- VIr (space group C2/m): r²SCAN volume per atom 14 A^3/atom [experiment: VIr (P4/mmm): volume 14.00 Å³/atom (diffraction)]